We ran r2SCAN meta-GGA on Br at the O position (Br_O) (site 3 of 4) in AlLa3O6 (Cmc21) (on 1 of 24 sublattice sites) and found that its calculated largest gap near EF is 3.092 eV and its calculated energy separation between the highest filled and lowest empty states is 1.234 eV.

When Cl at the Br position (Cl_Br) in BrTe2Tl5 (I4/mcm) (on 1 of 4 sublattice sites) is calculated with GW (G0W0@r²SCAN), the calculated largest gap near EF is 0.479 eV and the calculated energy separation between the highest filled and lowest empty states is 0.479 eV.

In the lab, undoped CdP2Si (chalcopyrite, I-42d) shows a band gap of 2.15 eV. When Zn at the Cd position (Zn_Cd) in CdP2Si chalcopyrite (Zn doping level: 25%) is calculated with r2SCAN meta-GGA, the calculated largest gap near EF is 1.589 eV and the calculated energy separation between the highest filled and lowest empty states is 1.589 eV.

We ran HSE06 hybrid DFT on Se at the I position (Se_I) in CsH2IS (P21/m) (on 1 of 6 sublattice sites) and found that its calculated largest gap near EF is 2.404 eV, its calculated energy separation between the highest filled and lowest empty states is 1.592 eV, its net spin magnetic moment per cell is 1 μB and its maximum site-projected spin moment is 0.518 μB.

When a neutral S antisite on the Sn site (S_Sn) in a sheet of HfSSe3Sn (24 atoms per supercell) is calculated with HSE06 hybrid DFT, the calculated largest gap near EF is 1.346 eV and the calculated energy separation between the highest filled and lowest empty states is 1.346 eV.

We ran revPBE0 on a neutral vacant F site (Va_F) in AcF6Ga (R-3m) (24 atoms per supercell) and found that its calculated largest gap near EF is 4.601 eV, its calculated energy separation between the highest filled and lowest empty states is 2.910 eV, its net spin magnetic moment per cell is 1 μB and its maximum site-projected spin moment is 0.179 μB.

When a neutral vacant Sn site (Va_Sn) (site 2 of 2) in ordered Sn0.375Si0.625 (I-42m) (40 atoms per supercell) is calculated with r2SCAN meta-GGA, the calculated largest gap near EF is 0.323 eV and the calculated energy separation between the highest filled and lowest empty states is 0.000 eV.

When Nb at the Ge position (Nb_Ge) (site 2 of 2) in alpha-Ge3N4 (on 1 of 12 sublattice sites) is calculated with B3PW91, the calculated largest gap near EF is 2.236 eV, the calculated energy separation between the highest filled and lowest empty states is 1.329 eV, the net spin magnetic moment per cell is 1 μB and the maximum site-projected spin moment is 0.703 μB.

We ran HSE06 hybrid DFT on a neutral vacant Ga site (Va_Ga) (site 3 of 5) in ordered Ga0.875Al0.125Sb (Pmm2) (32 atoms per supercell) and found that its calculated largest gap near EF is 0.646 eV and its calculated energy separation between the highest filled and lowest empty states is 0.000 eV.

When GeMg2 (Fm-3m) is measured, the band gap is 0.54 eV (polycrystal). We ran HSE06 hybrid DFT on antifluorite GeMg2 (Fm-3m) and found that its calculated largest gap near EF is 0.521 eV and its calculated energy separation between the highest filled and lowest empty states is 0.521 eV.

We ran TM on Mg2Pb2S3Se (Pm) and found that its calculated largest gap near EF is 0.681 eV and its calculated energy separation between the highest filled and lowest empty states is 0.681 eV.

We ran HSE06 hybrid DFT on Nb4Pt5Sn5 (P1) and found that its calculated largest gap near EF is 1.298 eV and its calculated energy separation between the highest filled and lowest empty states is 1.298 eV.

When C7Si4Ti3 (R3m) is calculated with DD-PBE0, the calculated largest gap near EF is 1.290 eV and the calculated energy separation between the highest filled and lowest empty states is 1.290 eV.

We ran HSE06 hybrid DFT on a neutral vacant N site (Va_N) (site 3 of 5) in Ga8N7P (Cm) (32 atoms per supercell) and found that its calculated largest gap near EF is 0.856 eV and its calculated energy separation between the highest filled and lowest empty states is 0.000 eV.

In experiments on AlN (F-43m), the band gap is 5.34 eV (zincblende). When AlN (F-43m) is calculated with TASK, the calculated largest gap near EF is 4.625 eV and the calculated energy separation between the highest filled and lowest empty states is 4.625 eV.

When B2NP (Pmn21) is calculated with optB86b-vdW, the calculated largest gap near EF is 0.494 eV and the calculated energy separation between the highest filled and lowest empty states is 0.494 eV.

When Ge at the P position (Ge_P) in CuIn3P2Te2 (P-4m2) (on 1 of 8 sublattice sites) is calculated with HSE06 hybrid DFT, the calculated largest gap near EF is 0.735 eV and the calculated energy separation between the highest filled and lowest empty states is 0.000 eV.

When Br2K2ORb2 (I4/mmm) is calculated with HSE06 hybrid DFT, the calculated largest gap near EF is 2.123 eV and the calculated energy separation between the highest filled and lowest empty states is 2.123 eV.

We ran r²SCAN+D3(BJ)+SOC on Te at the S position (Te_S) (next to 2 Cu and 2 Pt) in CuPt2S4 (P-1) (on 1 of 24 sublattice sites) and found that its calculated largest gap near EF is 0.317 eV and its calculated energy separation between the highest filled and lowest empty states is 0.317 eV.

When Sb at the Mg position (Sb_Mg) (site 1 of 3) in K2Mg3P4Si (C2) (on 1 of 9 sublattice sites) is calculated with DFT (PBEsol), the calculated largest gap near EF is 0.340 eV and the calculated energy separation between the highest filled and lowest empty states is 0.000 eV.

We ran LC-ωPBE on a neutral vacant P site (Va_P) in AgAuK4P2 (C2/m) (32 atoms per supercell) (remark: doubtful: differences from other cells or methods may come from unequal k-meshes, smearings or other settings) and found that its calculated largest gap near EF is 2.048 eV, its net spin magnetic moment per cell is 0.250 μB and its maximum site-projected spin moment is 0.036 μB.

When Bi2SiO5 (Cmc21) is calculated with DD-RSH-CAM, the calculated largest gap near EF is 4.928 eV and the calculated energy separation between the highest filled and lowest empty states is 4.928 eV.

We ran HSE06 hybrid DFT on Ge substituting for As (site 1 of 2) in In2Al3PAs4 (I-4m2) (1 in 12) and found that its calculated largest gap near EF is 1.339 eV and its calculated energy separation between the highest filled and lowest empty states is 0.000 eV.

When In8Te3Se4S (P3m1) is calculated with HISS+SOC, the calculated largest gap near EF is 0.909 eV and the calculated energy separation between the highest filled and lowest empty states is 0.909 eV.

We ran WC on a neutral vacant O site (Va_O) (next to 2 Mg and 2 Zr) in Mg2O4Zr (C2/m) (42 atoms per supercell) and found that its calculated largest gap near EF is 2.217 eV and its calculated energy separation between the highest filled and lowest empty states is 1.344 eV.

We ran HSE06 hybrid DFT on a neutral Sc antisite on the In site (Sc_In) (site 1 of 2) in ordered Sc0.25In0.5Al0.25N (P3m1) (32 atoms per supercell) and found that its calculated largest gap near EF is 2.221 eV and its calculated energy separation between the highest filled and lowest empty states is 2.221 eV.

When Se at the O position (Se_O) (site 2 of 3) in O9Te4 (R-3) (on 1 of 18 sublattice sites) is calculated with DD-r²SCANH, the calculated largest gap near EF is 3.270 eV and the calculated energy separation between the highest filled and lowest empty states is 3.270 eV.

We ran HSE06 hybrid DFT on Hf at the Cu position (Hf_Cu) in chalcopyrite-type CuN2P (on 1 of 10 sublattice sites) (remark: doubtful: the moment doesn't fit the electron count, so bands are partly filled on this k-mesh) and found that its calculated largest gap near EF is 2.071 eV, its calculated energy separation between the highest filled and lowest empty states is 0.000 eV, its net spin magnetic moment per cell is 2.75 μB and its maximum site-projected spin moment is 1.179 μB.

When a neutral vacant As site (Va_As) (site 2 of 2) in AlAs2Ga6P5 (Cm) (42 atoms per supercell) is calculated with HSE12, the calculated largest gap near EF is 0.961 eV, the calculated energy separation between the highest filled and lowest empty states is 0.725 eV, the net spin magnetic moment per cell is 1 μB and the maximum site-projected spin moment is 0.192 μB.

When a neutral S vacancy (4-fold site) in Pb4S2SeTe (C2) (32-atom cell) is calculated with HSE06 hybrid DFT, the calculated largest gap near EF is 0.293 eV and the calculated energy separation between the highest filled and lowest empty states is 0.293 eV.

We ran HSE06 hybrid DFT on Al at the Cd position (Al_Cd) in CdHg2SeTe2 (C2) (on 1 of 4 sublattice sites) and found that its calculated largest gap near EF is 0.787 eV and its calculated energy separation between the highest filled and lowest empty states is 0.000 eV.

We ran HSE06+D3(BJ) on a neutral Si interstitial in SiCl2 (Pnma) (24-atom cell) and found that its calculated largest gap near EF is 2.405 eV and its calculated energy separation between the highest filled and lowest empty states is 2.405 eV.